Measurements on unstrained K2GeF6 (P-3m1) find a volume of 14.13 Å³/atom (diffraction).
Task: estimate the PET-OMAD-S (machine-learned potential) result for K2GeF6 (P-3m1, trigonal) (+0.75% uniaxial strain along [0001]).
Answer: V/N 14.3 Å³/atom